RPBE gives MgCdSnGeO6 (R3) (+1% uniaxial strain along [1-100]) a harmonic average of the effective mass of holes over crystal directions of 2.028 m_e.

PET-OMAD-S+D3(BJ) (machine-learned potential) gives rock salt CdS (relaxed from the rocksalt structure) a volume per atom of 19.0 Å³/atom. Measurements on CdS (F-43m) find a volume of 24.81 Å³/atom (diffraction).

PET-OMAD-S (machine-learned potential) predicts that PbSSeZn (Pmm2) has a volume per atom of 25.0 Å³/atom.

DFT (PBE) gives wurtzite InSb (P6_3mc) ((0001) in-plane biaxial strain of -1.5%) a volume per atom of 35.4 Å³/atom. When unstrained InSb (F-43m) is measured, the volume is 33.85 Å³/atom (diffraction).

PBE+D3(BJ) gives BiSbGa2Te6 (Pm) (-1.5% uniaxial strain along [010]) a volume per atom of 28.9 Å³/atom.

r2SCAN meta-GGA predicts that BaCaTi2O6 (P4/mmm) has a lattice parameter a of 3.931 Å, a cell length c of 7.848 Å, a volumetric mass density of 5.055 g/cm^3, an average nearest-neighbor distance ⟨dNN⟩ of 2.107 Å, a shortest O nearest-neighbour distance of 1.898 Å and a longest O bond length in the first coordination shell of 2.025 Å.

DFT (PBE) predicts that ZnGeN2 (P3m1) (+1.6% biaxial strain in the (10-10) plane) has a cell length c of 5.445 Å, a volumetric mass density of 5.629 g/cm^3, an average nearest-neighbor distance ⟨dNN⟩ of 1.898 Å, a shortest Zn nearest-neighbour distance of 1.996 Å, a longest Zn bond length in the first coordination shell of 2.163 Å and a strain component in the direction normal to (10-10) of -1.064 %.

DFT (PBEsol) gives Hg2Bi (Fd-3m) a N(E) within ~0.2 eV of EF of 0.522 states/eV per atom.

HSE06 hybrid DFT predicts that Be2BiI (P3m1) has a theoretical lowest direct band-gap energy E_dir of 0.290 eV.

rigid-ion Morse (force field) gives O8SiSn3 (Cmmm) (+3% biaxial strain in (100), no Poisson relaxation) an elastic strain energy of 31.99 meV/atom and an avg. in-plane stress (+ = tension) of 14.39 GPa.

DFT (PBEsol) predicts that 2H-CSi (wurtzite-type initial configuration) has a ΔE relative to R3m of 3.02 meV/atom.

r2SCAN meta-GGA gives NbReS2Se2 (R3m) a N(E) within ~0.2 eV of EF of 0.561 states/eV per atom.

PW91 gives BC2N (P222_1) an E_form of -0.31 eV/atom.

DFT (PBEsol) gives Hf4TiC5 (Immm) a volume per atom of 11.8 Å³/atom.

DFT (PBEsol) gives GeSiW (Fdd2) an E_form of -0.08 eV/atom.

DFT (PBEsol) predicts that MgGeN2 (R3m) has a GH of 69.88 GPa, a Hill-averaged Young's modulus of 179.7 GPa, an elastic tensor component C11 of 261.3 GPa, an elastic tensor component C12 of 94.33 GPa and an elastic tensor component C13 of 60.00 GPa.

r2SCAN meta-GGA predicts that In3GaSb2P2 (Cmm2) has a lowest zone-centre optic mode frequency (negative when imaginary) of 50.93 1/cm.

rigid-ion Morse (force field) predicts that GeO6SnZn2 (R3) (remark: without LO-TO splitting) has an ω_max(Γ) of 842 1/cm.

GFN1-xTB (tight binding) predicts that InGaN2 (P3m1) has a lowest zone-centre optic mode frequency (negative when imaginary) of 78.74 1/cm.

GW (G0W0@PBE) predicts that cubic GaN ((001) in-plane biaxial strain of -0.75%) has a theoretical Eg of 2.66 eV. Experimentally, unstrained GaN (sphalerite, F-43m) has a band gap of 3.27 eV.

DFT-LDA gives FeSe (Cmme) (-1.2% biaxial strain in the (001) plane) a total magnetic moment per atom of 0.00 μB/atom.

TPSS gives PtS4W (P2/m) (pressure: 6 GPa) a volume per atom of 17.4 Å³/atom.

DFT (PBEsol) predicts that Ga6MgMn6 (P6/mmm) has a N(E) within ~0.4 eV of EF of 1.044 states/eV per atom.

r2SCAN meta-GGA gives Au2In (P63/mmc) (at 5 GPa) a volume per atom of 18.4 Å³/atom.